DFT results

- (110)-oriented B1 HfC surface, 6.5 Å thick: DFT-PBE work function 3.32 eV [experiment: HfC (Fm-3m): work function = 3.47 eV (298 K)]
- (11-20)-oriented GaAl2Sb3 surface (P3m1), 10.9 Å thick: DFT-PBE (remark: doubtful: it includes the strain energy of another functional's geometry) surface energy 0.51 J/m²
- Zr2CN (P4/mmm), neutral Zr monovacancy (VZr) (next to 6 N), 48-atom supercell: DFT-r2SCAN density of states within about 0.4 eV of the Fermi level 0.202 states/eV per atom
- ordered Hf0.25Zr0.5Ti0.25Si0.75Ge0.25 (Pm): DFT-r2SCAN volume 17.1 Å³ per atom
- (110)-oriented Sc2ZnAl surface (Fm-3m), 4.7 Å thick: DFT-PBEsol surface energy 1.50 J/m²
- In5PAs4 (I-4), (100) surface, 9.6 Å film: r2SCAN+rVV10 (remark: doubtful: it includes the strain energy of another functional's geometry) surface energy 0.98 J/m²
- ZnSiPAs (Cc): HSE06@PBE calculated smallest direct gap 1.830 eV
- ordered Na2Mo0.5W0.5O4 (F-43m): PET-MAD-S 1.6 (machine-learned potential) shear modulus (Hill average) 31.52 GPa, Young's modulus (Hill average) 80.14 GPa, highest zone-centre vibration of the computed cell 918.0 cm⁻¹, Poisson's ratio (Hill average) 0.271, longitudinal speed of sound in a polycrystal 4.744 km/s, transverse speed of sound in a polycrystal 2.658 km/s
- (110)-oriented chalcopyrite GaP0.5As0.5 surface, 13.7 Å thick: HSE06@PBE electron affinity 4.03 eV
- (11-20)-oriented ordered Ga0.5Al0.5N surface (P3m1), 6.3 Å thick: DFT (LDA) ionization potential 6.13 eV
- ordered NiGe0.5Si0.5, film with its surfaces parallel to the (100) planes, approx. thickness 9 Å, Ti instead of the outermost Ge: PBE+rVV10L density of states within about 0.2 eV of the Fermi level 0.509 states/eV per atom
- (110)-oriented CsRbGeF6 surface (F-43m), 9.5 Å thick: DFT (LDA) electron affinity 2.78 eV
- NaNO2 (Imm2), P substituting for O, 1 in 16: DFT (LDA) (remark: doubtful: it includes the strain energy of another functional's geometry) substitution energy 4.11 eV
- Al4HfZrC5 (Cm), Si at the C position (SiC) (site 5 of 5), 1 of 15 replaced: DFT (LDA) density of states within about 0.4 eV of the Fermi level 0.181 states/eV per atom
- Mg4SiGe (P4/mmm), (101) surface, 10.9 Å film: DFT-r2SCAN surface energy 0.66 J/m²
- Ca3SnH2 (Cmcm), (110) surface, 20.7 Å film: DFT-PBEsol calculated smallest direct gap 0.207 eV
- ordered Si0.5Ge0.5 (P-6m2), Bi at the Ge position (BiGe), biaxial ε∥ = +0.8% on (0001), doping level 1/18: DFT (LDA) calculated gap between filled and empty levels 0.000 eV
- InBi, film with its surfaces parallel to the (100) planes, approx. thickness 12 Å, Sb instead of the outermost Bi: DFT-PBE (remark: doubtful) density of states within about 0.2 eV of the Fermi level 0.423 states/eV per atom
- (010)-oriented Ta2O5 surface (Cmmm), 19.5 Å thick: PW91 calculated band gap 0.93 eV [experiment: bulk Ta2O5 (phase not stated): band gap = 4.0 eV]
- Ba2NbTiO6 (P4/mmm), neutral interstitial O (O_i), 30-atom cell, chemical potentials of the pure elements: DFT-PBEsol formation energy -0.29 eV
- (11-20)-oriented hcp Hf surface (P6_3/mmc), 9.6 Å thick: DFT-PBE mean distance to the nearest neighbour 3.035 Å, distance between the film's outermost nuclei 7.739 Å, shortest distance between two atoms 3.019 Å
- beta-NiAl, neutral Al monovacancy (VAl), 32-atom supercell: DFT-PBEsol mean outward shift of the defect site's first shell of neighbours -0.009 Å, largest shift of a host atom 0.030 Å
- ScBiSb2Se3Te3 (Pm), ultrathin sheet, 1-layer slab: PBE+D3(BJ) mean distance to the nearest neighbour 2.813 Å, height between the outermost atoms 7.250 Å, lattice constant a 4.088 Å, lattice constant b 7.144 Å
- In3PSb2 (P3m1), neutral Sb-on-P antisite, 24-atom cell: DFT-PBE mean outward shift of the defect site's first shell of neighbours 0.178 Å, largest shift of a host atom 0.237 Å
- Sb2Te3 (R-3m), Mg at the Sb position (MgSb), 1 of 14 replaced: revPBE+D3 calculated widest gap near the Fermi level 0.313 eV, calculated gap between filled and empty levels 0.000 eV [experiment: undoped Sb2Te3 (rhombohedral, R-3m): band gap = 0.3 eV]
- Lu2ScTaO7 (Ama2): DFT-r2SCAN hole mass (harmonic mean over directions) 1.732 m_e
- tiemannite (HgSe): SevenNet-l3i5 (machine-learned potential) volume 30.9 Å³ per atom [experiment: volume = 28.15 Å³/atom (diffraction)]
- Ti2NCl (P-3m1), (10-10) surface, 10.5 Å film: DFT-PBEsol surface energy 0.67 J/m²
- Si3C2Ge (C2221), (110) surface, 9.1 Å film: HSE03 calculated smallest direct gap 1.142 eV
- MoSeTe (P3m1), neutral Te monovacancy (VTe) (site 1 of 4), 36-atom supercell: r2SCANh calculated widest gap near the Fermi level 0.452 eV, calculated gap between filled and empty levels 0.452 eV
- ordered In0.2Ga0.6Al0.2P (R3m), neutral In on the P site (InP) (site 3 of 5), 40-atom supercell: HSE03 calculated gap between filled and empty levels 0.000 eV
- PbBr2 (Pnma), ultrathin sheet, thickness of 2 layers: rev-vdW-DF2 ionization potential 7.08 eV